Computed values

Cu3Au-type TaIr₃ by DFT (r2SCAN) → stiffness matrix element C44 271.2 GPa, ν_H 0.237, polycrystalline P-wave velocity 5.548 km s⁻¹, polycrystalline shear wave velocity 3.257 km s⁻¹, Debye temperature Θ_D from the average sound velocity 436.9 K
TiNiAl₂ [P3m1, trigonal] by EAM (force field) (remark: without LO-TO splitting) → maximum zone-center phonon frequency (no LO-TO splitting) 293 cm-1
In4Al2P3Sb3 [Cm] by DFT (PBEsol) → average volume per atom 27.8 Å3/atom
HfZr₂VN₄ [Pmm2, orthorhombic], uniaxial strain ∥ [010]: -2.4% by DFT (PBE) → electronic DOS in a window of about ±0.2 eV centered on the Fermi energy 0.470 states/eV per atom, near-E_F spin polarization 25.86 %, maximum local spin moment 1.385 μB, elastic strain energy 11.65 meV atom⁻¹, uniaxial stress σ (positive in tension) -13.69 GPa
ordered Sn₀.₂₅Si₀.₇₅ [P3m1, trigonal], in the unit cell of GeSi₃ by DFT (LDA) → electronic DOS in a window of about ±0.2 eV centered on the Fermi energy 0.114 states/eV per atom
NiSb2 [Pnnm], -0.5% biaxial strain in the (010) plane by DFT (PBE) → average volume per atom 21.4 Å3/atom [observed: unstrained NiSb2 (Pnnm): volume 19.00 Å³/atom (diffraction)]
TaNbO5 [Pmc21] by DFT (PBE) → length of lattice vector a 3.592 Å, unit cell dimension b 5.728 Å, length of lattice vector c 12.08 Å, density 4.728 g/cm^3, mean nearest-neighbour distance 1.865 Å
carbon (C) [Fd3̄m, cubic] by DFT (r2SCAN) (remark: doubtful: the result may have an error that comes from the set-up or the analysis) → electron effective mass 0.38 m_0 [observed: electron mass 0.386 m_e (diamond, single crystal, conductivity, time-resolved cyclotron resonance)]
Pb₃HgTaP₄ [P4̄3m, cubic], at 8 GPa by DFT (PBEsol) → average volume per atom 25.0 Å3/atom
PbGe₁₅ [P3m1, trigonal] by GFN1-xTB (tight binding) → stiffness matrix element C33 114.7 GPa, stiffness matrix element C44 24.58 GPa, ν_H 0.319, polycrystalline P-wave velocity 4.355 km s⁻¹, polycrystalline shear wave velocity 2.245 km s⁻¹, Debye temperature Θ_D from the average sound velocity 255.0 K
GeHf₂O₆ [C222, orthorhombic], -2% biaxial strain parallel to (100) by PW91 → computed smallest direct gap 4.457 eV
ordered Sn₀.₅Si₀.₅O₂ [F4̄3m, cubic] by DFT (PBE) → computed smallest direct gap 2.811 eV
Y₃Sc₂GaN₆ [P3m1, trigonal], -0.8% biaxial strain parallel to (112̄0) by DFT (PBEsol) → out-of-plane strain normal to (112̄0) 0.548 %
Mo [Im-3m] by DFT (PBE) → electronic DOS in a window of about ±0.2 eV centered on the Fermi energy 0.618 states/eV per atom, average Fermi velocity 7.959 10⁵ m/s, isotropic shear modulus μ (Hill approximation) 118.2 GPa, E_VRH 308.0 GPa, stiffness matrix element C11 466.7 GPa, stiffness matrix element C12 157.6 GPa [observed: shear modulus 116 GPa (bcc), Young's modulus 330 GPa (bcc, 293 K), C11 460 GPa (bcc, single crystal, 298 K), C12 176 GPa (bcc, single crystal, 298 K)]
ordered In₀.₅Al₀.₅As [Amm2, orthorhombic] by RPBE → average volume per atom 22.4 Å3/atom
Sr₂Ca₂Ni₃F₁₄ [P6̄2m, hexagonal] by DFT (r2SCAN) → magnetic moment per atom 0.10 Bohr magnetons per atom